Task: estimate the DFT (r2SCAN) result for orthorhombic potassium tricyanomethanide (Pmmn) (remark: without LO-TO splitting).
Answer: top zone-centre optical mode 2285 cm⁻¹

Q: What does DFT (r2SCAN) give for monoclinic CaHgO4Pb (P2/m) (remark: without LO-TO splitting)?
A: The top zone-centre optical mode is 532 cm⁻¹.

Task: estimate the hybrid DFT (HSE06) result for rhombohedral CuLiO6Ta2 (R3) (remark: without LO-TO splitting).
Answer: top zone-centre optical mode 914 cm⁻¹

Q: What does DFT (r2SCAN) give for rhombohedral lutetium borate (R3) (remark: without LO-TO splitting)?
A: The top zone-centre optical mode is 1239 cm⁻¹.

Task: estimate the DFT (r2SCAN) result for rhombohedral rubidium hexafluorotantalate (R-3) (remark: without LO-TO splitting).
Answer: top zone-centre optical mode 686 cm⁻¹

Q: What does DFT (r2SCAN) give for rhombohedral ordered K0.5Na0.5IO3 (R3) (remark: without LO-TO splitting)?
A: The top zone-centre optical mode is 797 cm⁻¹.

Q: What does DFT (r2SCAN) give for hexagonal scandium carbodiimide (P63/mcm) (remark: without LO-TO splitting)?
A: The top zone-centre optical mode is 2274 cm⁻¹.

Task: estimate the DFT (r2SCAN) result for monoclinic NbO4Sb (C2/c) (remark: without LO-TO splitting).
Answer: top zone-centre optical mode 904 cm⁻¹

When BiTeBr (ambient-pressure layered phase, BiTeI type, P3m1) is measured, the highest zone-centre phonon is 152 cm⁻¹ (single crystal, 300 K, Raman spectroscopy).
Q: What does r2SCAN+rVV10 give for orthorhombic bismuth tellurobromide (Pnma) (remark: without LO-TO splitting)?
A: The top zone-centre optical mode is 154 cm⁻¹.

Task: estimate the r2SCAN+rVV10 result for hexagonal NaPSn (P63mc) (remark: without LO-TO splitting).
Answer: top zone-centre optical mode 328 cm⁻¹

Task: estimate the DFT (r2SCAN) result for trigonal cesium hexafluorozirconate (P-3m1) (remark: without LO-TO splitting).
Answer: top zone-centre optical mode 568 cm⁻¹

Task: estimate the r2SCAN+rVV10 result for tetragonal BeGa2Te4 (I-4) (remark: without LO-TO splitting).
Answer: top zone-centre optical mode 454 cm⁻¹

Q: What does r2SCAN+rVV10 give for monoclinic BaK2S4Sn (Cm) (remark: without LO-TO splitting)?
A: The top zone-centre optical mode is 336 cm⁻¹.

Task: estimate the DFT (r2SCAN) result for trigonal AsCs2F3Zr (P3m1) (remark: without LO-TO splitting).
Answer: top zone-centre optical mode 518 cm⁻¹

Q: What does DFT (r2SCAN) give for triclinic KNbO6W (P1) (remark: without LO-TO splitting)?
A: The top zone-centre optical mode is 973 cm⁻¹.

Q: What does r2SCAN+D4 give for monoclinic C2LiN4Sc (C2/m) (remark: without LO-TO splitting)?
A: The top zone-centre optical mode is 2103 cm⁻¹.

Measurements on HgTe (zinc blende, F-43m) find a highest zone-centre phonon of 116 cm⁻¹ (film, 1.5 K, resonant Raman scattering).
Q: What does r2SCAN+D4 give for cinnabar-type mercury telluride (remark: without LO-TO splitting)?
A: The top zone-centre optical mode is 174 cm⁻¹.

Task: estimate the r2SCAN+rVV10 result for tetragonal In2Se4Te (I4/m) (remark: without LO-TO splitting).
Answer: top zone-centre optical mode 244 cm⁻¹

Q: What does r2SCAN+D4 give for LiAl(CN2)2 (Pnnm) (remark: without LO-TO splitting)?
A: The top zone-centre optical mode is 2327 cm⁻¹.

Q: What does r2SCAN+rVV10 give for monoclinic Br5I2LaRa2 (P21/m) (remark: without LO-TO splitting)?
A: The top zone-centre optical mode is 166 cm⁻¹.

Q: What does DFT (r2SCAN) give for monoclinic mercury(II) molybdate (C2/c) (remark: without LO-TO splitting)?
A: The top zone-centre optical mode is 932 cm⁻¹.

Q: What does DFT (r2SCAN) give for monoclinic H4InKO4 (C2) (remark: without LO-TO splitting)?
A: The top zone-centre optical mode is 3715 cm⁻¹.

Task: estimate the DFT (r2SCAN) result for K2MgZrO4 (C2/m) (remark: without LO-TO splitting).
Answer: top zone-centre optical mode 609 cm⁻¹

Task: estimate the r2SCAN+rVV10 result for tetragonal ordered Cs0.5K2.5OI (P4/mmm) (remark: without LO-TO splitting).
Answer: top zone-centre optical mode 271 cm⁻¹

Task: estimate the DFT (r2SCAN) result for perovskite NNdO2Ti (remark: without LO-TO splitting).
Answer: top zone-centre optical mode 799 cm⁻¹

Task: estimate the DFT (r2SCAN) result for orthorhombic indium oxyhydroxide (Pmn21) (remark: without LO-TO splitting).
Answer: top zone-centre optical mode 2664 cm⁻¹

Q: What does DFT (r2SCAN) give for orthorhombic AgF5Ti (Immm) (remark: without LO-TO splitting)?
A: The top zone-centre optical mode is 620 cm⁻¹.

Task: estimate the DFT (r2SCAN) result for orthorhombic N3PTi (Amm2) (remark: without LO-TO splitting).
Answer: top zone-centre optical mode 1100 cm⁻¹

Q: What does DFT (r2SCAN) give for trigonal CuTe2Y (P3m1) (remark: without LO-TO splitting)?
A: The top zone-centre optical mode is 184 cm⁻¹.

Q: What does r2SCAN+rVV10 give for hexagonal sodium hexafluorophosphate (P63) (remark: without LO-TO splitting)?
A: The top zone-centre optical mode is 889 cm⁻¹.

Experimentally, ZrTiO4 (alloy, Pbcn) has a highest zone-centre phonon of 799 cm⁻¹ (Raman spectroscopy).
Q: What does DFT (r2SCAN) give for ZrTiO4 (P21212) (remark: without LO-TO splitting)?
A: The top zone-centre optical mode is 791 cm⁻¹.

Task: estimate the DFT (r2SCAN) result for KBr2Cl (P21/m) (remark: without LO-TO splitting).
Answer: top zone-centre optical mode 247 cm⁻¹